| crystal | symmetry | system | lab value | method | result |
|---|---|---|---|---|---|
| ordered Mo$_{0.75}$W$_{0.25}$O$_3$ | P1 | +3% (001) biaxial strain | - | HSE06 | theoretical direct gap E$_g$,dir 2.828 eV; E$_{strain}$ -0.591 meV atom⁻¹; average of the two in-plane principal stresses (tension taken as positive) -1.722 GPa |
| TiAg$_2$BaF$_8$ | P2/m | under an applied pressure of 2 GPa | - | HSE06 | theoretical direct gap E$_g$,dir 3.695 eV |
| Al3GaP2As2 | Amm2 | - | - | HISS | theoretical direct gap E$_g$,dir 2.443 eV |
| SnSrK$_2$Te$_4$ | I$\bar{4}$2m | +1.5% uniaxial deformation along [100] | - | HSE06 | theoretical direct gap E$_g$,dir 1.771 eV |
| HfCdCu$_2$Se$_2$Te$_2$ | Fmm2 | - | - | HSE06 | theoretical direct gap E$_g$,dir 1.701 eV |
| Sn5S2Se3 | R-3m | - | - | r2SCAN+SOC | theoretical direct gap E$_g$,dir 0.184 eV |
| SrOBr | C2/m | under an applied pressure of 3 GPa | - | r2SCAN+D3(BJ) | theoretical direct gap E$_g$,dir 3.234 eV |
| BiLi$_4$Cs$_2$Sb | Pmm2 | - | - | HSEsol+SOC | theoretical direct gap E$_g$,dir 0.932 eV; Voigt–Reuss–Hill shear modulus 10.26 GPa; Young's modulus (Voigt–Reuss–Hill average) 25.50 GPa; Poisson's ratio from the Hill-averaged bulk and shear moduli 0.242; polycrystalline longitudinal sound velocity 2.709 km s⁻¹; aggregate shear-wave velocity V$_S$ 1.580 km s⁻¹ |
| GeGaAsSe | P3m1 | in the GeGaAsS lattice | - | TM | theoretical direct gap E$_g$,dir 0.947 eV |
| rock-salt PbTe | Fm-3m | - | smallest direct gap 0.32 eV (rocksalt, 300 K) | DD-RSH-CAM | theoretical direct gap E$_g$,dir 1.039 eV |
| SiO2 | C2 | +1.5% uniaxial strain along [100] | unstrained SiO2 (P42/mnm): optical gap 8.75 eV (single crystal, 290 K, optical absorption threshold) | GGA-PBEsol | theoretical direct gap E$_g$,dir 5.721 eV |
| GaKSSe | C2/m | - | - | GW (G0W0 from r2SCAN) | theoretical direct gap E$_g$,dir 2.766 eV |
| HfZr2S2Se4 | P3m1 | +0.75% biaxial strain in the (0001) plane | - | HSE06+D3(BJ) | theoretical direct gap E$_g$,dir 1.646 eV; E$_{strain}$ 1.260 meV atom⁻¹; average of the two in-plane principal stresses (tension taken as positive) 1.161 GPa |
| ZnN6 | P21/c | +0.75% uniaxial strain along [010] | - | rVV10 | theoretical direct gap E$_g$,dir 3.643 eV |
| Sc$_2$SrO$_4$ | Ama2 | - | - | HSE06 | theoretical direct gap E$_g$,dir 5.119 eV; hole effective mass m$_h$* harmonically averaged over directions 5.545 m_0 |
| Mg$_4$SbPN$_6$ | Cm | - | - | rVV10 | theoretical direct gap E$_g$,dir 2.611 eV |
| PtAg$_2$F$_6$ | R$\bar{3}$ | - | - | r²SCAN | theoretical direct gap E$_g$,dir 2.725 eV |
| GaBNAs | P$\bar{6}$m2 | - | - | B3PW91 | theoretical direct gap E$_g$,dir 1.069 eV |
| ordered Sc$_{0.25}$Ga$_{0.5}$Al$_{0.25}$N | P$\bar{4}$2m | under biaxial strain of -2.4% in the (100) plane, other dimensions fixed | - | PBE0 | theoretical direct gap E$_g$,dir 5.172 eV |
| ceria (CeO$_2$) | Fm$\bar{3}$m | - | smallest direct gap 3.27 eV (cubic fluorite, powder, UV-vis absorption) | optB86b-vdW+U | theoretical direct gap E$_g$,dir 2.455 eV |
| MoSSe | Cm | +1.5% biaxial strain in the (100) plane | - | HSE06+D3(BJ) | theoretical direct gap E$_g$,dir 1.838 eV; E$_{strain}$ 6.976 meV atom⁻¹; average of the two in-plane principal stresses (tension taken as positive) 4.120 GPa |
| AlGa$_2$P$_3$ | C222 | in the Ga$_2$AlAs$_3$ lattice | - | DD-RSH-CAM | theoretical direct gap E$_g$,dir 2.135 eV |
| InAl4NAs4 | R3m | on the lattice of InGa4NAs4 | - | HSE06 | theoretical direct gap E$_g$,dir 0.472 eV |
| chalcopyrite In$_{0.5}$Ga$_{0.5}$P | - | - | In0.5Ga0.5P (alloy, F-43m): band gap 1.9 eV (298 K, direct, random alloy (disordered Ga/In)) | HSE06 | theoretical direct gap E$_g$,dir 1.964 eV |
| InS | R3m | - | InS (β, orthorhombic): smallest direct gap 2.58 eV | rVV10 | theoretical direct gap E$_g$,dir 0.355 eV |
| V$_2$SnSrO$_8$ | P$\bar{3}$m1 | - | - | r²SCAN | theoretical direct gap E$_g$,dir 3.799 eV |
| SiGeO4 | P1 | - | - | HSE06 | theoretical direct gap E$_g$,dir 6.455 eV |
| BaSiS$_3$ | C2/m | in the BaSiSe$_3$ lattice | - | GGA-PBEsol | theoretical direct gap E$_g$,dir 3.067 eV |
| AlNaSiSe$_4$ | I$\bar{4}$ | in the AgAlSiSe$_4$ lattice | - | HSE06 | theoretical direct gap E$_g$,dir 3.856 eV |
| Ba$_4$NaB$_3$N$_6$ | Im$\bar{3}$m | - | - | rVV10 | theoretical direct gap E$_g$,dir 2.527 eV |
| BeTe | F-43m | - | smallest direct gap 4.1 eV (298 K) | PBEsol+D3(BJ) | theoretical direct gap E$_g$,dir 3.524 eV |
| ordered AlP$_{0.5}$Sb$_{0.5}$ | R3m | in the Ga$_2$PSb lattice | - | r2SCAN+SOC | theoretical direct gap E$_g$,dir 0.760 eV |